{"compound": "Ge2STe", "space_group": "Cm, monoclinic", "system": "+1% biaxial strain in the (001) plane, other dimensions held", "method": "r²SCAN0", "theoretical E_gap [eV]": 1.48}
{"compound": "cubic BP", "system": "+1% uniaxial strain along [110]", "method": "DFT (r2SCAN)", "theoretical smallest valence-to-conduction band gap at the same k-point [eV]": 3.471, "measured": "BP (F-43m): smallest direct gap 4.25 eV (film, photo- and electroreflectance)"}